Calculations on VHfSi2 in P21/m with PET-MAD-S 1.6 (machine-learned potential) yield a ΔE_f of -0.6 eV per atom. Calculations on NaLiTa2O6 in R3 with MACE-MPA-0 (machine-learned potential) yield a Hill-averaged shear modulus G_H of 36.36 GPa, a VRH Young's modulus of 93.16 GPa, a c11 of 200.6 GPa, a c12 of 90.24 GPa, a c13 of 18.80 GPa and a c33 of 80.05 GPa. With RPBE, we obtain for an atomically thin sheet of HfZrTiSe6 (ε_biax = +1.5% in plane) a CBM depth below vacuum of 5.2 eV. Calculations on lanthanum yttrium oxide in P-3m1 with rVV10 yield a CBM effective mass of 1.04 m₀. Calculations on NbN in P63mc with DFT (PBE) yield a density of states within about 0.2 eV of the Fermi energy of 0.300 states/eV per atom, a mean magnitude of the group velocity on the Fermi surface of 3.247 10⁵ m/s and an energy relative to the WC-type phase of 380.7 meV atom⁻¹. With DFT-LDA, we obtain for β-bismuth monoiodide a CBM effective mass of 0.12 m₀. Experimentally, it has an electron mass of 0.15 m_e (2.6e+18 carriers per cm³, in the basal plane, Shubnikov-de Haas cyclotron mass). Calculations on ordered GaAs0.2Sb0.8 in P4/mmm with DFT-LDA yield a ΔE_f of 0.1 eV per atom. With DFT (PBE), we obtain for VWN2 in Imm2 a volume of 10 A^3/atom. Calculations on Li2MnCl4 in Fmmm (+3% (001) biaxial strain) with DFT (PBEsol) yield a net magnetization of 0.0 μ_B/atom. Calculations on In2GaAlO6 in P-6m2 (pressure: 3 GPa) with SevenNet-l3i5 (machine-learned potential) yield a lowest zone-centre optic mode frequency (negative when imaginary) of 86.56 1/cm. With PBE+D3(BJ), we obtain for VW2NbS8 in P3m1 (+0.75% (0001) biaxial strain) a perpendicular strain ε_⊥ along the (0001) normal of -0.211 %. With PET-OMat-S (machine-learned potential), we obtain for Sn2PbSi5 in Pm a volume of 26 A^3/atom.